Calculated properties

Crystal	Symmetry	Case	Method	Remark	Result	observed
ordered InAs0.2Sb0.8	C2/m	neutral vacancy on the antimony sublattice (V_Sb) (site 2 of 2), periodic cell with 30 atoms	PBEsol	-	average displacement of first-nearest-neighbor atoms away from the defect site -0.174 angstrom; largest displacement magnitude among host-lattice atoms 1.238 angstrom	-
Y8BTe4S3	R-3m	selenium substitutional on sulfur (Se_S), 1 of 6 replaced	HSE12s	-	DOS near EF (about ±0.4 eV) 0.283 states/eV per atom	-
V3WCr (110)	C2/m	8.7 Å thick film	HSE06	-	WF 3.72 eV	-
Sc5InN6	Pmmm	As substituting for N (site 2 of 4), 1 in 12	PBEsol	-	calculated largest spacing between adjacent energy levels near the Fermi level 0.438 eV; calculated ε(lowest unoccupied) − ε(highest occupied) 0.438 eV	-
TiBr2I	Amm2	neutral vacancy on the bromine sublattice (V_Br) (site 2 of 3), 32-atom simulation cell, with respect to the elemental phases	rVV10	-	defect formation energy 2.91 eV	-
RhMn3Te8	R-3m	sheet, 2 layers	LDA	-	DOS near EF (about ±0.2 eV) 0.563 states/eV per atom; spin polarization near EF -15.56 %; largest local spin magnetic moment μ_spin 2.846 μB	-
CdSiPAs	I212121	gallium substitutional on silicon (Ga_Si), 1 of 10 replaced	r2SCAN	-	calculated largest spacing between adjacent energy levels near the Fermi level 1.488 eV; calculated ε(lowest unoccupied) − ε(highest occupied) 0.000 eV	-
Zr3CoSi3	C2/m	hafnium substitutional on zirconium (Hf_Zr) (7-fold site), 1 of 18 replaced	HSE06	-	DOS near EF (about ±0.4 eV) 0.373 states/eV per atom	-
BaInP (110)	P4/nmm	9.6 Å thick film	r2SCAN	-	surface energy γ 0.31 J/m2	-
Hf2CrN3 (001)	Immm	13.8 Å thick film	HSEsol	-	calculated E_gap 0.00 eV	-
φ-AgIn2	-	hafnium substitutional on silver (Hf_Ag), 1 of 8 replaced	PBEsol	-	substitutional energy 0.39 eV	-
Al2BAs3	Imm2	(010) surface, 11.4 Å film	HSE12	-	calculated E_gap 1.49 eV	-
TaNb6MoC4	P3m1	neutral antisite niobium on the molybdenum sublattice (Nb_Mo), 48-atom simulation cell, with respect to the elemental phases	r2SCAN	-	defect formation energy -0.63 eV	-
Sr3Al11	C2/m	gallium substitutional on aluminum (Ga_Al) (12-fold site), 1 of 22 replaced	SOGGA	-	DOS near EF (about ±0.4 eV) 0.383 states/eV per atom	-
UPdIn (10-10)	P-62m	6.2 Å thick film	r2SCAN+SOC	-	calculated E_gap 0.00 eV	bulk UPdIn (P-62m): band gap 0 eV (a metal, no gap)
TaMnRh6	P4/mmm	-	r2SCAN+rVV10	-	DOS near EF (about ±0.4 eV) 0.876 states/eV per atom; spin polarization near EF 14.57 %; largest local spin magnetic moment μ_spin 3.899 μB	-
CdCo2F6	P-31m	gallium substitutional on cobalt (Ga_Co), 1 of 6 replaced	r2SCAN	-	net μ_spin per cell 14.07 μB; largest local spin magnetic moment μ_spin 2.615 μB	-
SrPd4Si2	P42/mnm	neutral vacancy on the palladium sublattice (V_Pd), 28-atom simulation cell, with respect to the elemental phases	MACE-MPA-0 (machine-learned potential)	-	defect formation energy 1.83 eV	-
ScCr2Ga4 (101)	I4/mmm	11.8 Å thick film	r2SCAN	doubtful	WF 4.67 eV	-
LaPdIn	P31m	neutral vacancy on the lanthanum sublattice (V_La), periodic cell with 27 atoms	PBEsol	-	DOS near EF (about ±0.4 eV) 0.698 states/eV per atom	-
Ce4Fe3B6	R-3m	neutral vacancy on the iron sublattice (V_Fe) (6-fold site), periodic cell with 52 atoms	SOGGA	-	DOS near EF (about ±0.4 eV) 1.190 states/eV per atom; spin polarization near EF -2.82 %; net μ_spin per cell 7.249 μB; largest local spin magnetic moment μ_spin 2.622 μB	-
WSi5C6	P2	phosphorus substitutional on carbon (P_C) (next to 3 Si and 1 W), 1 of 12 replaced	LDA	-	DOS near EF (about ±0.4 eV) 0.329 states/eV per atom	-
Sc4Si3	I-43d	germanium substitutional on silicon (Ge_Si), 1 of 12 replaced	HSE06	-	DOS near EF (about ±0.4 eV) 0.366 states/eV per atom	-
V12AlSn3	Fm-3	-	r2SCAN	-	calculated E_gap 0.00 eV	-